Computed values

According to GGA-PBEsol, SnNi3Ge2 (space group P6/mmm) has a bulk elastic modulus of 146 GPa.
At the SevenNet-0 (machine-learned potential) level, NaAgTe (space group P63/mmc, No. 194) shows a bulk elastic modulus of 29 GPa.
According to rVV10, ordered HfSe1.5Te0.5 (space group Cm, No. 8) has a bulk elastic modulus of 32 GPa.
At the r2SCAN+D3(BJ) level, PtH2Br2 (space group Cmmm, No. 65) shows a bulk elastic modulus of 24 GPa.
According to SG4, PdPtNi2GeSi (space group P4mm, No. 99) has a bulk elastic modulus of 212 GPa.
At the GGA-PBEsol level, SrAl2Zn2Ga2 (space group R-3m) shows a bulk elastic modulus of 55 GPa.
According to SG4, TiPtO4 (space group I41md, No. 109) has a bulk elastic modulus of 242 GPa.
According to PET-OMat-S (machine-learned potential), La2AuGe (space group Amm2, No. 38) has a bulk elastic modulus of 60 GPa.
According to GGA-PBEsol, NaLiZnSe2 (space group P3m1, No. 156) has a bulk elastic modulus of 36 GPa.
At the GGA-PBEsol level, Hg3Cd3SeTe5 (space group P3m1, No. 156) shows a bulk elastic modulus of 42 GPa.
At the PET-MAD-S 1.6 (machine-learned potential) level, ordered AlAs0.25Sb0.75 (space group Pmm2, No. 25) shows a bulk elastic modulus of 54 GPa.
According to GGA-PBEsol, V3Nb (space group P4/mmm, No. 123) has a bulk elastic modulus of 187 GPa.
According to MACE-MPA-0 (machine-learned potential), NaLiBe2As2 (space group P-3m1, No. 164) has a bulk elastic modulus of 55 GPa.
According to MACE-MPA-0 (machine-learned potential), AgRhTe2 (space group R-3m, No. 166) has a bulk elastic modulus of 62 GPa.
In the lab, YVO4 (I41/a) shows a bulk modulus of 138 GPa (powder, high-pressure XRD). According to r2SCAN meta-GGA, scheelite-type YVO4 has a bulk elastic modulus of 155 GPa.
At the GGA-PBEsol level, ScFeB2O6 (space group R-3, No. 148) (remark: not the ground state) shows a bulk elastic modulus of 178 GPa.